Computed values

At the r2SCAN+SOC level, RbCu4Se3 [No. 123] shows a mean density of states in a window of roughly ±0.4 eV centred on EF of 0.495 states/eV per atom. According to PBEsol, a neutral H interstitial in SrCoSeO6 [P312] (27-atom cell) has a mean density of states in a window of roughly ±0.4 eV centred on EF of 0.382 states/eV per atom, a spin polarization ratio near the Fermi energy of -59.23 %, a total spin magnetic moment of the cell of 2 μB and a maximum site-projected spin moment of 0.524 μB. At the r2SCAN+D3(BJ)+SOC level, a neutral Hf-on-Ge antisite in HfRh6Ge3P [P-6m2] (33-atom cell) shows a mean density of states in a window of roughly ±0.4 eV centred on EF of 0.436 states/eV per atom. At the r2SCAN+rVV10 level, the Cl_Te defect (site 3 of 3) in TiPt2Se3Te3 [No. 156] (on 1 of 12 sublattice sites) (remark: doubtful: the cells may be in different spin or electronic states, so their differences needn't come from the stated change) shows a mean density of states in a window of roughly ±0.4 eV centred on EF of 0.364 states/eV per atom, a spin polarization ratio near the Fermi energy of 31.26 %, a total spin magnetic moment of the cell of 1.418 μB and a maximum site-projected spin moment of 0.544 μB. According to BEEF-vdW, the neutral v_Ca defect in CaNi3Al2 [No. 191] (36 atoms per supercell) has a mean density of states in a window of roughly ±0.4 eV centred on EF of 0.479 states/eV per atom. According to LDA, the neutral Va_V defect (site 1 of 4) in V8GaC4 [No. 2] (26 atoms per supercell) has a mean density of states in a window of roughly ±0.4 eV centred on EF of 0.749 states/eV per atom. According to PBEsol, the neutral v_Ge defect in Hf5Ge3N [No. 193] (36 atoms per supercell) has a mean density of states in a window of roughly ±0.4 eV centred on EF of 0.461 states/eV per atom. At the M11-L level, a neutral Be vacancy (site 1 of 2) in Be2Ru [P63/mmc] (36-atom cell) shows a mean density of states in a window of roughly ±0.4 eV centred on EF of 0.672 states/eV per atom. According to r2SCAN, the neutral v_Te defect (site 1 of 2) in La4InTe3 [No. 139] (32 atoms per supercell) has a mean density of states in a window of roughly ±0.4 eV centred on EF of 0.542 states/eV per atom. According to r2SCAN+rVV10, ZrNbTe4 [No. 164] has a mean density of states in a window of roughly ±0.4 eV centred on EF of 0.462 states/eV per atom. According to HSE06, AgBi2SbTe4 [I4/mmm] has a mean density of states in a window of roughly ±0.4 eV centred on EF of 0.392 states/eV per atom. At the r2SCAN level, the neutral Nb_Ti defect (site 1 of 3) in ZrTi3NbN5 [No. 160] (40 atoms per supercell) (remark: doubtful: the cells may differ in a second way, such as a distortion that only some of them made, so their differences needn't come from the stated change) shows a mean density of states in a window of roughly ±0.4 eV centred on EF of 0.389 states/eV per atom. According to SOGGA, a neutral O interstitial in Ru3PtNi3Ge4 [P3m1] (33-atom cell) has a mean density of states in a window of roughly ±0.4 eV centred on EF of 0.672 states/eV per atom. According to PBEsol, the Ga_Al defect (11-fold site) in IrAl3 [No. 194] (doped with 16.7% gallium) has a mean density of states in a window of roughly ±0.4 eV centred on EF of 0.249 states/eV per atom. According to HISS, Mg substituting for Pt in L11 PtCu [R-3m] (1 in 16) has a mean density of states in a window of roughly ±0.4 eV centred on EF of 0.332 states/eV per atom. According to PBEsol, PdAuAg6 [No. 187] has a mean density of states in a window of roughly ±0.4 eV centred on EF of 0.268 states/eV per atom. As measured, Fe2AlB2 (Cmmm) has an ordered moment of 1.4 μB (orthorhombic AlFe2B2 type, for Fe, neutron powder diffraction). According to HLE17, Fe2AlB2 MAB phase has a mean density of states in a window of roughly ±0.4 eV centred on EF of 0.265 states/eV per atom, a spin polarization ratio near the Fermi energy of -11.84 % and a maximum site-projected spin moment of 1.630 μB. According to PBEsol, the Hg_Ga defect (site 2 of 3) in MnGa [No. 166] (on 1 of 13 sublattice sites) (remark: doubtful) has a mean density of states in a window of roughly ±0.4 eV centred on EF of 0.835 states/eV per atom, a spin polarization ratio near the Fermi energy of 6.00 %, a total spin magnetic moment of the cell of 24.18 μB and a maximum site-projected spin moment of 2.353 μB. According to PBEsol, the neutral v_N defect (next to 2 Hf and 4 Zr) in HfZr3N2 [No. 164] (36 atoms per supercell) has a mean density of states in a window of roughly ±0.4 eV centred on EF of 0.742 states/eV per atom. According to vdW-DF2, the neutral Mo_W defect in WMo2Ru3 [No. 187] (54 atoms per supercell) has a mean density of states in a window of roughly ±0.4 eV centred on EF of 0.931 states/eV per atom. According to r2SCAN, the neutral v_Y defect in Y2RhPd [No. 123] (32 atoms per supercell) has a mean density of states in a window of roughly ±0.4 eV centred on EF of 0.514 states/eV per atom. At the optPBE-vdW level, a neutral H interstitial in La6Ir2PtNi [R3] (30-atom cell) shows a mean density of states in a window of roughly ±0.4 eV centred on EF of 0.771 states/eV per atom. At the HSE06 level, PdAuBi6 [R-3] shows a mean density of states in a window of roughly ±0.4 eV centred on EF of 0.430 states/eV per atom. According to MS-B86bl, a neutral Sn-on-Hf antisite in HfSnSe2Te2 [P-3m1] (24-atom cell) has a mean density of states in a window of roughly ±0.4 eV centred on EF of 0.217 states/eV per atom.